First-principles data

According to r2SCAN+SOC, RbICl2 (space group P63/mmc) (constrained to the KICl2 lattice) has a theoretical lowest direct bandgap of 2.138 eV.
At the DFT-PBEsol level, SbNO (space group Cc) (biaxially strained by +0.5% in the (001) plane) shows a theoretical lowest direct bandgap of 1.672 eV.
According to TPSSh, the indium aluminum antimonide In5AlSb6 (space group P-4m2) has a theoretical lowest direct bandgap of 0.543 eV.
At the DFT-HSE06 level, cubic CaF2 (relaxed from the fluorite structure) shows a theoretical lowest direct bandgap of 9.609 eV. As measured, it has a smallest direct gap of 12.1 eV (far-UV reflectance).
At the HSE06+D3(BJ) level, rhombohedral Sb2Te3 (space group R-3m) (-0.8% uniaxial strain along [1-100]) shows a theoretical lowest direct bandgap of 0.150 eV, a strain energy Es of 0.434 meV atom⁻¹ and a stress along the uniaxial loading direction (positive for tension) of -0.562 GPa.
According to DFT-HSE06, the aluminum arsenide AlAs (space group P42/mnm) (under uniaxial strain of -3.6% in the [110] direction, other dimensions fixed) has a theoretical lowest direct bandgap of 1.928 eV. In experiments on unstrained AlAs (F-43m), the smallest direct gap is 2.9 eV (300 K).
According to DFT-HSE06, BaScLiSSe2 (space group Cmcm) (-1% biaxial strain in the (100) plane) has a theoretical lowest direct bandgap of 2.371 eV, a strain energy Es of 1.603 meV atom⁻¹ and a ⟨σ∥⟩ (tension positive) of -1.112 GPa.
At the MVS level, the magnesium cadmium oxide Mg5CdO6 (space group Amm2) (constrained to the Mg5ZnO6 lattice) shows a theoretical lowest direct bandgap of 3.515 eV.
According to DD-r2SCANH, InGa4PAs4 (space group R3m) (at 2 GPa) has a theoretical lowest direct bandgap of 1.107 eV.
According to DD-r2SCANH, SrO (space group P63/mmc) has a theoretical lowest direct bandgap of 5.425 eV. In the lab, SrO (NaCl structure, Fm-3m) shows a smallest direct gap of 5.79 eV (2 K, at X).
At the r2SCAN0 level, the silver copper aluminum oxide AgCuAl2O4 (space group P-6m2) (under biaxial strain of +1% in the (0001) plane, other dimensions fixed) shows a theoretical lowest direct bandgap of 4.388 eV.
According to DFT-PBEsol, CsAg2RhF6 (space group R-3) (+1.6% uniaxial strain along [11-20], other dimensions held) has a theoretical lowest direct bandgap of 1.568 eV.